## LiGaO2 (lithium metagallate) (space group Pna2_1)
HSE06 hybrid DFT results
atomic volume: 10.8 Å3/atom
experiment: volume = 10.75 Å³/atom (diffraction)

## LuSc15In32O72 (space group P3)
r2SCAN meta-GGA results
atomic volume: 12.4 Å3/atom

## Zr5CuSb3 (space group P63/mcm)
r2SCAN meta-GGA results
atomic volume: 20.8 Å3/atom

## Cs3MgF5 (space group I4/mcm)
r2SCAN meta-GGA results
atomic volume: 22.3 Å3/atom

## CdI2-type silicon(IV) sulfide
optB86b-vdW results
atomic volume: 18.3 Å3/atom
experiment: SiS2 (I-42d): volume = 21.34 Å³/atom (diffraction)

## RbCuHfS3 (space group Cmcm)
r2SCAN meta-GGA results
atomic volume: 22.4 Å3/atom

## AgBO2 (silver metaborate) (space group Cc)
HSE06 hybrid DFT results
atomic volume: 15.7 Å3/atom

## MgB7 (magnesium heptaboride) (space group Imma)
GGA-PBEsol results
atomic volume: 7.8 Å3/atom
experiment: volume = 7.95 Å³/atom (293 K, diffraction)

## Lu2Co2O7 (space group Fd-3m)
r2SCAN meta-GGA results
atomic volume: 10.4 Å3/atom

## OsB (osmium monoboride) (space group P-6m2)
r2SCAN meta-GGA results
atomic volume: 10.3 Å3/atom

## ordered Ga0.125Al0.875V3O9 (space group P-1)
r2SCAN meta-GGA results
atomic volume: 14.6 Å3/atom

## Ga3SiCN3 (space group Pmn21)
HSE06+D3 results
atomic volume: 10.8 Å3/atom

## Rb2Zn3S4 (space group Ibam)
r2SCAN meta-GGA results
atomic volume: 24.0 Å3/atom

## Pt6As (space group P4/mmm)
r2SCAN meta-GGA results
atomic volume: 16.0 Å3/atom

## BiBO3 (bismuth orthoborate) (space group P2_1/c)
HSE06+D3 results
atomic volume: 12.8 Å3/atom
experiment: volume = 13.07 Å³/atom (diffraction)

## Sc3SbTe2 (space group Immm)
r2SCAN+rVV10 results
atomic volume: 25.3 Å3/atom

## NdRh2Si2 (space group I4/mmm)
r2SCAN meta-GGA results
atomic volume: 17.0 Å3/atom
experiment: volume = 16.59 Å³/atom (diffraction)

## BiO(CH4N2)(CH4PO3N2)(CH5PO3N2)2(OH)2 (space group P1)
HSE06+D3 results
atomic volume: 9.5 Å3/atom

## SrMn2P2 (space group I4/mmm)
r2SCAN meta-GGA results
atomic volume: 19.8 Å3/atom

## BaLu2Te4 (space group Pnma)
r2SCAN+rVV10 results
atomic volume: 33.9 Å3/atom
experiment: volume = 33.78 Å³/atom (293 K, diffraction)

## Y6In2N (space group Fm-3m)
r2SCAN meta-GGA results
atomic volume: 25.5 Å3/atom

## HgZn4Se4S (space group Imm2)
r2SCAN meta-GGA results
atomic volume: 23.3 Å3/atom

## SrMgPt (space group Pnma)
r2SCAN meta-GGA results
atomic volume: 24.0 Å3/atom

## ScWSi (space group P-62m)
DFT-LDA results
atomic volume: 15.9 Å3/atom